## BiHP4O12 (P-1)
DFT (r2SCAN) results
volume: 12.7 Å³/atom
experiment: volume = 12.54 Å³/atom (diffraction)